Simulation summary

Q: What does r²SCAN+SOC give for the (110) facet of Y-Ru-Pt compound Y4RuPt3 [P4/mmm, tetragonal] (4.8 Å thick film)?
A: The computed Eg is 0.00 eV.

Task: estimate the HSE06 result for the (110) facet of Sr-Ga-Al compound SrGa2Al [Pnma, orthorhombic] (9.1 Å thick film).
Answer: computed Eg 0.00 eV

Task: estimate the r2SCAN result for Ti4AuC2As(11-20) surface [P-6m2, hexagonal] (7.7 Å thick film).
Answer: computed Eg 0.00 eV

Task: estimate the r2SCAN result for the (101) facet of calcium tungsten nitride Ca3W2N6 [I4/mmm, tetragonal] (7.6 Å thick film).
Answer: computed Eg 1.23 eV

Task: estimate the HSE06 result for Fr5HF4(001) surface [I4/m, tetragonal] (9.2 Å thick film).
Answer: computed Eg 3.18 eV

Q: What does HISS give for a sheet of La2GeI2 [R-3m, rhombohedral] (number of layers: 3)?
A: The computed Eg is 0.85 eV.

Q: What does PBEsol give for the (110) facet of Y-Au-Al compound YAu8Al2 [C2/m, monoclinic] (12.1 Å thick film)?
A: The computed Eg is 0.00 eV.

Task: estimate the HSE06 result for the (110) facet of cobalt silicide Co5Si [P4/mmm, tetragonal] (3.6 Å thick film).
Answer: computed Eg 0.00 eV

Task: estimate the r2SCAN result for the (110) facet of platinum antimonide Pt8Sb [I4/mmm, tetragonal] (11.9 Å thick film).
Answer: computed Eg 0.00 eV

Q: What does HSE06 give for the (10-10) facet of titanium silver telluride Ti3AgTe6 [R-3, rhombohedral] (7.6 Å thick film)?
A: The computed Eg is 0.00 eV.

Q: What does HSE06 give for the (110) surface of MgPtAs [F-43m] (6.4 Å film)?
A: The computed Eg is 0.00 eV.

Q: What does r2SCAN give for the (100) facet of Sr-Au-Ga compound SrAu5Ga [I-4m2, tetragonal] (7.1 Å thick film)?
A: The computed Eg is 0.00 eV.

Q: What does r2SCAN give for the (100) facet of Ti-Pt compound TiPt8 [I4/mmm, tetragonal] (16.6 Å thick film)?
A: The computed Eg is 0.00 eV.

Q: What does HSEsol give for the (110) facet of platinum germanide Pt5Ge [C2/m, monoclinic] (13.4 Å thick film)?
A: The computed Eg is 0.00 eV.

Task: estimate the r²SCAN+D4 result for Hg3STe2 [Imm2, orthorhombic].
Answer: computed Eg 0.00 eV

Task: estimate the LDA result for CoNi2Au3Sn6 [C2/m].
Answer: computed Eg 0.00 eV

Q: What does HSE12s give for the (100) surface of Mg4Zr5 [I4/mmm] (9.4 Å film)?
A: The computed Eg is 0.00 eV.

Q: What does optB88-vdW give for the (10-11) surface of Ti2Pt3Zn2 [R-3m] (11.2 Å film)?
A: The computed Eg is 0.00 eV.

Task: estimate the HSE06 result for YNiP2 [I-4m2].
Answer: computed Eg 0.00 eV

Q: What does AM05 give for the cesium potassium palladium hydride CsKPdH4 [I-4m2, tetragonal]?
A: The computed Eg is 2.59 eV.

Q: What does HSE06 give for the Sc-Nb-Pt-Sn compound ScNbPt2Sn2 [Pmn2_1, orthorhombic]?
A: The computed Eg is 0.91 eV.

Task: estimate the PBEsol result for the barium calcium tin phosphide BaCaSnP2 [Cmc2_1, orthorhombic].
Answer: computed Eg 0.55 eV

Task: estimate the HSE06 result for the Ni-Pd-Cu compound NiPd7Cu2 [Amm2, orthorhombic].
Answer: computed Eg 0.00 eV

Q: What does HSE06 give for lanthanum orthovanadate (LaVO4) [I4_1/a, tetragonal]?
A: The computed Eg is 4.79 eV.
In experiments on LaVO4 (P21/c), the optical gap is 3.4 eV (roughly, from a Tauc plot that assumes an indirect gap, at room temperature, by diffuse reflectance, on a polycrystal).